DFT results

We ran PBE0 on Tm<sub>2</sub>CdS<sub>4</sub> (Fd-3m, No. 227) (r2SCAN-optimized structure) (remark: 4f levels left out) and found that its calculated E<sub>g</sub>^dir is 2.82 eV. When it is measured, the band gap is 2.4 eV (spinel).
We ran r2SCAN0 on rocksalt silver bromide and found that its calculated E<sub>g</sub>^dir is 4.84 eV. Measurements on AgBr (phase not stated) find a smallest direct gap of 4.44 eV (4.2 K, exciton peak plus binding energy, optical absorption).
When potassium metavanadate (Pbcm, No. 57) is calculated with r2SCANh, the calculated E<sub>g</sub>^dir is 4.42 eV. Experimentally, it has a band gap of 3.1 eV (powder, 295 K, diffuse reflectance).
We ran r2SCAN0 on BaV<sub>2</sub>O<sub>6</sub>·H<sub>2</sub>O (P2<sub>1</sub>2<sub>1</sub>2<sub>1</sub>, No. 19) (r2SCAN-optimized structure) and found that its calculated E<sub>g</sub>^dir is 5.81 eV.
We ran MS2 on spinel CdCr2Se4 (Fd-3m) and found that its calculated E<sub>g</sub>^dir is 0.83 eV. In the lab, it shows a band gap of 1.3 eV (spinel, 298 K, approximate).
When tetragonal bismuth oxyiodide is calculated with DFT-HSE06, the calculated E<sub>g</sub>^dir is 2.73 eV. In experiments on it, the smallest direct gap is 1.94 eV (298 K, optical absorption).
We ran HSEsol on chromium(II) chloride (Pnnm, No. 58) and found that its calculated E<sub>g</sub>^dir is 3.58 eV.
We ran r2SCANh on monazite-type strontium selenate and found that its calculated E<sub>g</sub>^dir is 5.80 eV.